Computed values

CdI2-type MgI2; HSE06; calculated min. direct gap: 4.74 eV
triclinic BeNiF6 (P-1, no. 2); HSE06; calculated min. direct gap: 3.36 eV
monoclinic PbMgI4 (C2/m, no. 12); HSE06+D3; calculated min. direct gap: 3.43 eV; density ρ: 5.59 g/cm3; E_hull (compound itself excluded from the hull): 22 meV per atom
tetragonal RbLiMgO2 (I-4m2, no. 119); HSE06; calculated min. direct gap: 5.23 eV
tetragonal BaHfN2 (P4/nmm, no. 129); HSE06; calculated min. direct gap: 2.32 eV [observed: smallest direct gap = 2.18 eV (298 K, diffuse reflectance)]
Th3ZrO8 (Pm-3m); HSE06; calculated min. direct gap: 5.21 eV
trigonal GaAlSeS2 (P-3m1, no. 164); HSE06; calculated min. direct gap: 2.78 eV
tetragonal Li12MgTa4O17 (I4/m, no. 87); HSE06; calculated min. direct gap: 4.26 eV
monoclinic PbGe3Se4 (Pm, no. 6); HSE06; calculated min. direct gap: 1.25 eV
trigonal K3TmV2O8 (P-3m1, no. 164); HSE06 (remark: 4f levels left out); calculated min. direct gap: 5.10 eV
tetragonal LiReO2F4 (P-421m, no. 113); HSE06; calculated min. direct gap: 4.98 eV; calculated E_gap with SO coupling: 4.85 eV
orthorhombic Ga2Al2SeS5 (Pmc21, no. 26); HSE06; calculated min. direct gap: 3.34 eV
tetradymite-type Bi2Te2Se; HSE06; calculated min. direct gap: 0.76 eV [observed: band gap = 0.3 eV (kawazulite, rhombohedral tetradymite-type, single crystal, 295 K, infrared reflectance with Kramers-Kronig analysis)]
trigonal RbAl(SeO4)2 (P-3, no. 147); r²SCAN; calculated min. direct gap: 4.68 eV
LaBN2 (Cmc21); r2SCAN+rVV10; calculated min. direct gap: 2.45 eV
monoclinic Pb2Ti7SnO20 (P2/c, no. 13); HSE06; calculated min. direct gap: 3.56 eV
TlBO3 (C2/c); HSE06; calculated min. direct gap: 2.65 eV
cubic BaZrO3 (Pm-3m, no. 221); HSE06; calculated min. direct gap: 4.98 eV [observed: smallest direct gap = 5.3 eV (cubic perovskite, Gamma-Gamma)]
rhombohedral Cu2Mg3S4 (R-3m, no. 166); HSE06; calculated min. direct gap: 2.86 eV
trigonal K4Na5Lu9O18 (P31m, no. 157); HSE06; calculated min. direct gap: 5.45 eV
monoclinic LiGe2N3 (Cc, no. 9); HSE06; calculated min. direct gap: 3.62 eV [observed: LiGe2N3 (Cmc21): band gap = 4.16 eV]
PbTaF7 (C2/c); r²SCAN; calculated min. direct gap: 5.43 eV
RaAcI5 (P21/m); HSE06; calculated min. direct gap: 3.45 eV
orthorhombic SrCaTi2O6 (Pmn21, no. 31); HSE06; calculated min. direct gap: 3.83 eV
rhombohedral KErS2 (R-3m, no. 166); HSE06 (remark: 4f levels left out); calculated min. direct gap: 4.13 eV
trigonal Na10Ba2O7 (P-3m1, no. 164); r²SCAN; calculated min. direct gap: 2.81 eV
monoclinic MgCdP2O7 (P21/c, no. 14); HSE06; calculated min. direct gap: 5.59 eV; density ρ: 3.85 g/cm3
trigonal TlSbO3 (P-31c, no. 163); HSE06; calculated min. direct gap: 3.22 eV
orthorhombic Na3VO4 (Pnma, no. 62); HSE06; calculated min. direct gap: 5.34 eV
alpha-LiNH2; HSE06; calculated min. direct gap: 5.08 eV
orthorhombic BaIn2O4 (Pnma, no. 62); HSE06; calculated min. direct gap: 3.56 eV [observed: BaIn2O4 (monoclinic, P21/c): band gap = 2.8 eV (powder, diffuse reflectance)]
monoclinic AlGeTaN4 (P21/m, no. 11), nonmagnetic calculation; r2SCAN+rVV10; calculated min. direct gap: 1.64 eV